Computed values

1. CdTe, (110)-oriented surface, 6.9 Å film: GGA-PBEsol calculated smallest direct gap 1.488 eV [measured: bulk CdTe (sphalerite, F-43m): band gap = 1.5 eV (at Γ)]
2. HgCdS2 (P3m1): HSE calculated smallest direct gap 1.226 eV
3. Al2GaPAs2 (P3m1), (11-20)-oriented surface, 7.9 Å film: rev-vdW-DF2 calculated smallest direct gap 1.424 eV
4. lonsdaleite (C) (P63/mmc), (0001) surface, 8.3 Å film, hydrogen-capped: HSE06@PBE calculated smallest direct gap 3.246 eV [measured: bulk C (diamond, Fd-3m): smallest direct gap = 7.3 eV (Γ25'v to Γ15c)]
5. TiO2-II (Pbcn), (001)-oriented surface, 4.9 Å film: HSE calculated smallest direct gap 4.034 eV [measured: bulk TiO2 (anatase, I41/amd): smallest direct gap = 3.98 eV (experiment quoted from earlier work)]
6. TlCsI2 (P-3m1), (10-10)-oriented surface, 13.5 Å film: HSE06@PBE calculated smallest direct gap 3.704 eV
7. 6R-PbI2 (R-3m), sheet, 1 layer: HSE06@PBE calculated smallest direct gap 3.590 eV [measured: PbI2 (P63mc): optical gap = 2.58 eV (nanostructure, 3 layers, 3 nm, 4 K, exciton photoluminescence peak wavelength)]
8. Sn2Ge2SSe3 (Pm): HSE06@PBE calculated smallest direct gap 1.317 eV
9. NaKTe (Pnma), (001)-oriented surface, 4.7 Å film: PBE0@PBE calculated smallest direct gap 3.196 eV
10. MoWTe4 (Pmma): DFT-LDA calculated smallest direct gap 0.802 eV
11. NbNO (I41md): HSE06@PBE calculated smallest direct gap 2.845 eV [measured: NbNO (P21/c): band gap = 2.1 eV (film)]
12. WSSe (R3m): HSE06@PBE calculated smallest direct gap 2.337 eV [measured: WSSe (alloy, P63/mmc): optical gap = 1.77 eV (1 layer, micro-photoluminescence peak)]
13. rock-salt SnSe, (001)-oriented surface, 17.8 Å film: HSE calculated smallest direct gap 0.368 eV [measured: bulk SnSe (orthorhombic layered Pmcn, Pnma): smallest direct gap = 1.05 eV (300 K, polarised white-light reflection/transmission)]
14. OsMg2H6 (Fm-3m), (111)-oriented surface, 7.6 Å film: HSE06@PBE calculated smallest direct gap 4.454 eV
15. TaLuO4 (P2/c): HSE06@PBE calculated smallest direct gap 6.460 eV
16. Ga2InAs3 (Imm2), (100)-oriented surface, 8.2 Å film: PBE+D3(BJ) calculated smallest direct gap 1.097 eV
17. wurtzite GaAs (P63mc), (10-10) surface, 3.5 Å film: HSE06@PBE calculated smallest direct gap 2.589 eV [measured: bulk GaAs (zincblende, F-43m): band gap = 1.4 eV]
18. CdCaS2O8 (Amm2), (010)-oriented surface, 6.9 Å film: HSE06@PBE calculated smallest direct gap 5.864 eV
19. KSbO3 (R-3): GGA-PBE calculated smallest direct gap 2.823 eV
20. Sn2Pb3S5 (C2/m), (010)-oriented surface, 8.4 Å film: GGA-PBEsol calculated smallest direct gap 1.183 eV
21. SnTiO4 (Cmmm), (010)-oriented surface, 13.3 Å film: HSE calculated smallest direct gap 3.467 eV
22. cubic BAs (F-43m), (110) surface, 16.9 Å film: HSE06@PBE calculated smallest direct gap 2.284 eV [measured: bulk BAs (zinc blende, F-43m): smallest direct gap = 4.12 eV (300 K, spectroscopic ellipsometry)]
23. AlGa4As5 (Cm), (010)-oriented surface, 4.1 Å film: HSE06@PBE calculated smallest direct gap 2.400 eV [measured: Al0.2Ga0.8As (alloy, F-43m): band gap = 1.76 eV (film, low temperature, -400 mV bias, photocurrent onset)]
24. alpha-PbO2-type GeO2 (Pbcn), (001) surface, 4.8 Å film: PBE0@PBE calculated smallest direct gap 5.490 eV [measured: bulk GeO2 (rutile, P42/mnm): band gap = 4.68 eV (10 K, optical absorption)]
25. Sb2Se2Te (R3m), sheet, 1 layer: PBE0@PBE calculated smallest direct gap 1.827 eV
26. vacancy-ordered double perovskite PtK2Br6 (Fm-3m): DFT-LDA calculated smallest direct gap 0.976 eV
27. TiSiO4 (Cmmm): HSE calculated smallest direct gap 2.607 eV
28. Ba2Te3 (I4_1md), (110)-oriented surface, 4.7 Å film: WC calculated smallest direct gap 1.252 eV
29. Sc2In2AlN5 (Imm2), (010) surface, 9.2 Å film: AM05 calculated smallest direct gap 1.065 eV
30. AlBN2 (Pmc2_1): HSE06@PBE calculated smallest direct gap 6.081 eV
31. Bi4S3Te3 (C2/m), sheet, 2 layers: DFT-LDA (remark: doubtful: the gap is so narrow that the bands may be crossed or inverted) calculated smallest direct gap 0.139 eV [measured: bulk Bi2Te1.5S1.5 (alloy, R-3m): band gap = 0.2 eV (ARPES at 10-80 K)]
32. Ga2SeS (Pmn21): HSE06@PBE calculated smallest direct gap 2.453 eV